HSE06 hybrid DFT gives Ni₇O₈ (Fm-3m) a calculated E_gap of 2.62 eV. an independent-particle absorption spectrum (r²SCAN, shifted to HSE06's gap) gives BCLi (P6₃/mmc) (gap: HSE06, wavelength: 589, thickness: 500) a calculated offset of the absorption edge above Eg of 0.33 eV, a refractive index at 589 nm of 4.96 and an optical birefringence at 589 nm of 1.567. In the lab, MgO6Sr2W (I4/m) shows an optical gap of 3.6 eV (onset of absorption, approximate). HSE06 hybrid DFT predicts that MgO₆Sr₂W (I4/m) has a calculated E_gap of 4.49 eV. r2SCAN meta-GGA predicts that AlGe₂Mg₂P₅ (C222₁) has a net spin moment of 0.00 μB per atom. GGA-PBEsol gives B₁₄Mg₆O₃₀S (R3) an E_form of -2.52 eV/atom. r²SCAN+rVV10 predicts that Al₂GaGeIr₄Rb (I4mm) has a net spin moment of 0.00 μB per atom. r2SCAN meta-GGA predicts that a (1 0 0)-oriented surface of Mo₈O₄₈Rb₈Sb₆TeW (C2) has a surface formation energy of 0.68 J/m². r2SCAN meta-GGA gives Sc2ZrGa (P-3m1) a shear modulus G of 43 GPa and a Young's modulus of elasticity of 109 GPa. r²SCAN+rVV10 gives Al₂Hg₂Te₅ (C2) a Wulff-averaged surface energy of 0.41 J/m². When Rh (Fm-3m) is measured, the volume is 13.75 Å³/atom (diffraction). r2SCAN meta-GGA gives Rh (P6₃/mmc) a V/N of 13.7 A^3/atom. r2SCAN meta-GGA predicts that Li₄Mg₅O₁₂Ta₂ (F222) has a shear modulus G of 100 GPa and a Young's modulus of elasticity of 242 GPa. the Bethe-Salpeter equation (on r²SCAN's bands) gives RbPaF6 (Cmme) (gap: G0W0) a lowest singlet exciton binding energy from the Bethe–Salpeter equation of 3.274 eV, a splitting between the lowest singlet and the lowest bright exciton of 386 meV, a splitting between the lowest singlet and the first non-dark singlet of 241 meV, a total oscillator strength f_tot of the first bright exciton of 0.14 per nm³, an oscillator strength of the first bright exciton along its strongest polarization direction of 0.4 per nm³ and an exciton singlet–triplet splitting of 278.3 meV. r2SCAN meta-GGA gives the (211) surface of FeCoSb (F-43m) a surface formation energy of 1.53 J/m². r²SCANh gives Ac3CdP3Te (R3m) a calculated E_gap of 1.07 eV. r²SCAN+U with independent particles and HSE06's gap, at long wavelengths predicts that Al₆BaMg₆O₂₀Ti₂ (R-3) (gap: HSE06, wavelength: 589, thickness: 500) has an index of refraction n(λ → ∞) at the independent-particle level of 1.82 and a long-wavelength birefringence in the independent-particle approximation of 0.034. GGA-PBEsol gives B₃N₆NaSr₄ (Im-3m) a shear modulus G of 43 GPa and a Young's modulus of elasticity of 110 GPa. r²SCAN+rVV10 predicts that F₂₃MoNb₃OTe₆ (P1) has a shear modulus G of 6 GPa and a Young's modulus of elasticity of 16 GPa. r2SCAN meta-GGA predicts that Pt8Cu4Pb (I4/mmm) has a calculated E_gap of 0.00 eV. r2SCAN meta-GGA predicts that a (0 1 2)-oriented surface of BaCu₂Si (Pmmn) has a surface formation energy of 0.87 J/m². HSE06, as a correction to r²SCAN+rVV10 predicts that a (0 1 1)-oriented surface of B₂O₆Zn₃ (Pnnm) has an IP_HSE06 of 7.13 eV and an electron affinity (EA) from the HSE06 hybrid functional of 2.33 eV. r²SCAN+rVV10 predicts that In2SeS (P63mc) has a shear modulus G of 16 GPa and a Young's modulus of elasticity of 41 GPa. HSE06 hybrid DFT predicts that Al₇As₅Se₃ (Pmc2₁) has a calculated E_gap of 2.74 eV. GGA-PBEsol gives BIr₃Y (Cm) a V/N of 14.9 A^3/atom. optB86b-vdW gives CCl₂Mg₂Nb₂Se₂ (P-3m1) an energy cost of exfoliation per unit area (ΔE_exf) of 17.9 meV/Å^2. r²SCAN+rVV10 gives NaScS2 (R-3m) a net spin moment of 0.00 μB per atom. r2SCAN meta-GGA gives Ge₂Hf (P4/nmm) a shear modulus G of 41 GPa and a Young's modulus of elasticity of 110 GPa. HSE06 hybrid DFT predicts that As₂Cu₃K₃S₆ (P-1) has a calculated smallest direct band-gap energy Eg,dir of 2.82 eV and a density of 2.77 g/cm³. When Te2W (Pmn21) is measured, the formation enthalpy is -38 kJ/mol (single crystal, 298.15 K, fluorine combustion calorimetry). r²SCAN+rVV10 gives 2H-Te₂W an E_form of -0.08 eV/atom. r2SCAN meta-GGA predicts that interstitial He in LuTi5Pt5AuGe6 (Cm) has a binding energy for single-He insertion of -1.10 eV, an excess volume of the cell with one added He atom over the pristine cell of 2.9 Å³ and a Δμ_tot of the cell upon incorporation of a single He atom of 0.00 μB. r2SCAN meta-GGA predicts that a (1 1 0)-oriented surface of AlNbPt (Cmcm) has a work function Φ of 4.16 eV. r²SCAN, without spin-orbit coupling, over all directions predicts that AlAuO₅Y₂ (P-6m2) has an average electron effective mass of 0.52 m_0. HSE06 hybrid DFT predicts that In₃PS₃ (Pmn2₁) (remark: or more) has a mh* in the heaviest direction (HSE06) of 50 m_0.